DFT results

DFT (LDA) run on CdI2-type TiCl2 (space group P-3m1) finished: spin moment of Ti = 0.00 μB
optB86b-vdW run on akimotoite (magnesium metasilicate) (space group R-3) finished: volume = 8.9 Å³ per atom [expt.: volume 8.75 Å³/atom (diffraction)]
PBE0 run on 2H-zinc monosulfide finished: calculated least direct gap = 4.03 eV [expt.: band gap 3.91 eV (2H, 2 K, gap at Gamma)]
DFT-HSE06 run on fcc gold finished: lattice constant a = 4.126 Å [expt.: a = 4.07 Å (cubic)]
r2SCANh run on orthorhombic gadolinium monosilicide (space group Pnma) finished: lattice constant a = 7.944 Å, lattice constant b = 3.883 Å, lattice constant c = 5.788 Å [expt.: a = 7.973, b = 3.858, c = 5.753 Å (diffraction, on the paper's own axes)]
DFT-r2SCAN run on tetragonal La4InSbS9 (space group P41212) finished: lattice constant a = 10.360 Å, lattice constant c = 28.413 Å [expt.: a = 10.273, c = 28.312 Å (293 K, diffraction)]
r2SCAN+D4 run on trigonal Sr5Nb4O15 (space group P-3c1) finished: lattice constant a = 5.662 Å, lattice constant c = 22.883 Å [expt.: a = 5.666, c = 22.968 Å (293 K, diffraction)]
r2SCAN+D3 run on tetragonal scheelite bismuth vanadium tetraoxide (space group I41/a) (remark: of the electrons alone, at long wavelengths) finished: refractive index = 2.55, birefringence = 0.203 [expt.: BiVO4 (phase not stated): refractive index 2.45 (at 670 nm, mean index)]
revTPSS run on HgIn2Se4 (space group I-4) finished: volume = 29.2 Å³ per atom [expt.: volume 28.00 Å³/atom (diffraction)]
DFT-PBE run on corundum-type Mg4Ta2O9 finished: highest phonon at Γ with LO-TO splitting = 786 cm⁻¹
rVV10 run on rutile-type manganous fluoride finished: longitudinal speed of sound = 5.65 km/s, transverse speed of sound = 2.48 km/s, Debye temperature = 339 K [expt.: longitudinal speed of sound 5.742 km/s (rutile, 293 K, Hill average of single-crystal constants, pulse ultrasonic), transverse speed of sound 2.804 km/s (rutile, 298 K, isotropic Hill average from single-crystal elastic constants, resonance), Debye temperature 392.4 K (rutile, 293 K, from elastic constants, Hill average of single-crystal constants, pulse ultrasonic)]
RPBE run on trigonal Ni31Si12 (space group P321) finished: lattice constant a = 6.724 Å, lattice constant c = 12.406 Å [expt.: a = 6.667, c = 12.277 Å (γ, Ni31Si12 type)]
RPBE run on Cs2HfF6 (space group P-3m1) finished: formation energy = -3.37 eV per atom
B3LYP run on HoB2 (space group P6/mmm) finished: lattice constant a = 3.290 Å, lattice constant c = 3.861 Å [expt.: a = 3.281 Å (AlB2 type)]
optB86b-vdW run on orthorhombic bismuth tetrathiophosphate (space group Ibca) finished: lattice constant a = 10.998 Å, lattice constant b = 10.665 Å, lattice constant c = 19.390 Å [expt.: a = 10.601, b = 11.112, c = 19.661 Å (diffraction, on the paper's own axes)]
optB88-vdW run on Er2CdS4 (space group Fd-3m) finished: lattice constant a = 11.178 Å [expt.: a = 11.19 Å (spinel)]
PBE0 run on δ′-LiAl3 (space group Pm-3m) finished: lattice constant a = 4.013 Å [expt.: a = 4.01 Å (δ' (L12))]
revTPSS run on CdI2-type vanadous chloride (space group P-3m1) (remark: it relaxed far from the starting structure; in its own antiferromagnetic order) finished: net magnetic moment = 0.00 μB per atom
PET-OMATPES (a learned potential that was trained on r2SCAN), at its own relaxed structure and not DFT's run on hexagonal NbAu2 (space group P6/mmm) finished: volume = 17.3 Å³ per atom [expt.: volume 16.89 Å³/atom (diffraction)]
PBE+D3 run on YNiSb (space group F-43m) finished: lattice constant a = 6.283 Å [expt.: a = 6.312 Å (diffraction)]
optB88-vdW run on laurite (ruthenium(IV) sulfide) finished: calculated band gap = 0.54 eV [expt.: band gap 1.4 eV]
RPBE run on B1 cadmium monoxide finished: longitudinal speed of sound = 4.67 km/s, transverse speed of sound = 2.31 km/s, Debye temperature = 320 K [expt.: Debye temperature 415 K (cubic)]
vdW-DF3-opt2 run on rhombohedral K3B6O10Br (space group R3m) finished: calculated band gap = 5.08 eV
HSE06+D3 run on Ba3NiTa2O9 (space group P-3m1) finished: static dielectric constant = 23.1 [expt.: static permittivity 23 (ceramic, at 7 GHz)]